{"compound": "rhombohedral AlCuS2", "space_group": "R-3m", "method": "B1WC", "calculated energy gap [eV]": 2.56, "experimental value": "AlCuS2 (I-42d): band gap = 3.49 eV (300 K, optical)"}
{"compound": "hexagonal LiOTl", "space_group": "P63mc", "method": "RPA@r2SCAN", "formation energy per atom [eV per atom]": -1.22}
{"compound": "tetragonal Ba2O5Sc2", "space_group": "P4/mmm", "method": "r2SCAN+rVV10", "electron band mass [m₀]": 0.72}
{"compound": "cubic AlCr4PdS8", "space_group": "F-43m", "system": "moments aligned in the same direction", "method": "DFT (LDA)", "maximum local spin moment [Bohr magnetons]": 2.453}
{"compound": "orthorhombic FeMnNiPt", "space_group": "Pmmm", "method": "DFT-PBEsol", "V/N [Å^3/atom]": 12.3}
{"compound": "trigonal Mo3S4Te2", "space_group": "P-3m1", "method": "DFT (LDA)", "remark": "doubtful: it includes the strain energy of another functional's geometry", "formation energy per atom [eV per atom]": -0.58}
{"compound": "tetragonal Al3Fe4", "space_group": "I4/mmm", "method": "DFT (r2SCAN)", "calculated energy gap [eV]": 0.00}
{"compound": "rhombohedral AsNaO6Sc2", "space_group": "R3", "method": "DD-r2SCANH", "calculated minimum direct energy gap [eV]": 6.409}